DFT results

In4GeO8 (space group #12); MACE-MPA-0 (machine-learned potential); bulk modulus: 77 GPa
Sc2ZrGaO (space group #123); MACE-MPA-0 (machine-learned potential); formation energy from the elements: -1.47 eV per atom
CdCu (space group P4/mmm); N12; near-Fermi-level density of states (DOS, window half-width ≈ 0.2 eV): 0.253 states/eV per atom; ⟨vF⟩: 14.06 10⁵ m/s
VRuGe (space group #187); r2SCAN; near-Fermi-level density of states (DOS, window half-width ≈ 0.2 eV): 0.687 states/eV per atom; ⟨vF⟩: 4.253 10⁵ m/s; isotropically averaged Drude plasma energy: 5.198 eV; Drude ħω_p (ab-plane component): 4.619 eV; ωp ∥ c: 6.197 eV; bulk resistivity × MFP, directional mean: 8.943 10⁻¹⁶ Ω m²
HfV2In4 (space group I4/mmm); MS-PBEl; near-Fermi-level density of states (DOS, window half-width ≈ 0.2 eV): 0.496 states/eV per atom
GaSiCN (space group P3m1); r2SCAN; calculated direct band gap: 3.323 eV
Na2TlPSe4 (space group #121), P = 4 GPa; PBEsol; mean atomic volume: 23.8 Å³ per atom
Ti2Nb2SeS (space group #74); HSE06+D3(BJ); mean atomic volume: 16.2 Å³ per atom
Ba2InO3Br (space group #129), -2% equibiaxial strain in (001); PBEsol+D3(BJ); calculated direct band gap: 2.487 eV
BaLaIr2Ge6 (space group #38), in the unit cell of BaSrIr2Ge6; PBEsol; lowest ω_opt(Γ) (< 0 if imaginary): 78.03 1/cm
RuCd2 (space group #123); PBEsol; magnetic moment: 0.08 μ_B/atom
SrTiO3 (space group R-3), +3% biaxial strain in the (10-10) plane, other dimensions held; vdW-DF-cx; strain energy: 19.15 meV per atom; average in-plane normal stress (+ tensile, − compressive): 7.278 GPa
rock salt NaBr (space group #225), strained +2.25% in shear between [110] and [001]; TM; calculated direct band gap: 4.498 eV; vs experimental value: unstrained NaBr (rock-salt, Fm-3m): band gap = 7.5 eV (approximate)
BeZn4S4Se (space group Imm2); PET-OMat-S (machine-learned potential); G_Hill: 35.18 GPa; Young's modulus (Voigt–Reuss–Hill average): 90.38 GPa; Poisson's ratio (Voigt–Reuss–Hill average): 0.285; longitudinal sound velocity vl (polycrystalline): 5.374 km/s; aggregate shear-wave velocity VS: 2.949 km/s; Debye temperature from elastic constants: 362.9 K
Be2CuGaS4 (space group #121); PBEsol; effective mass of electrons: 0.50 mₑ
B3As2N (space group #36); mTASK; effective mass of electrons: 0.31 mₑ
SnHf2SiO8 (space group #12); PET-OMAD-S (machine-learned potential); bulk modulus: 216 GPa
SrSnS3 (space group #12); AM05; calculated direct band gap: 0.610 eV
SnS2 (space group #205); HSE06; formation energy from the elements: -0.15 eV per atom; vs experimental value: SnS2 (P-3m1): formation enthalpy = -167 kJ/mol (298 K)
MgCdS2 (space group #160); HSE06; calculated band gap: 2.97 eV
Ag9Cu (space group #123); r2SCAN+SOC; near-Fermi-level density of states (DOS, window half-width ≈ 0.2 eV): 0.248 states/eV per atom
In2TeSe (space group #8); HSE06+D3; calculated band gap: 1.23 eV
Rb2AuCl (space group #225); PBEsol; mean atomic volume: 31.7 Å³ per atom
InGaS3 (space group P21/m); rVV10 (remark: doubtful); effective mass of electrons: 0.19 mₑ
delafossite YCuO2 (space group R-3m), -1% biaxial strain in the (11-20) plane; PBEsol; mean atomic volume: 14.9 Å³ per atom
AgAl5 (space group #123); HSE06; formation energy from the elements: 0.00 eV per atom
diamond cubic Sn, +4.5% equibiaxial strain in (001); PBEsol (remark: without LO-TO splitting); ω_max(Γ): 172 1/cm; vs experimental value: Sn (alpha (diamond cubic), Fd-3m): highest zone-centre phonon = 196.7 cm⁻¹ (film, 300 K, Raman mapping)
Si2Sb2Te3Se3 (space group P1); r2SCAN+D3(BJ); volumetric mass density: 5.182 g/cm^3; avg. NN distance rNN: 2.480 Å; unit-cell parameter a: 6.925 Å; cell parameter along the b axis: 6.952 Å; lattice constant c: 8.052 Å; average distance between each Te atom and its closest neighbour: 2.526 Å
TiNbAlC (space group P-6m2); PET-OMAD-S (machine-learned potential); formation energy from the elements: -0.69 eV per atom
AlGa2PO7 (space group Cm); LDA; calculated band gap: 4.01 eV
CoCu (space group #38); PBEsol; formation energy from the elements: 0.16 eV per atom
CdZnI3Br (space group #1); MACE-MPA-0+D3(BJ) (machine-learned potential); formation energy from the elements: -0.90 eV per atom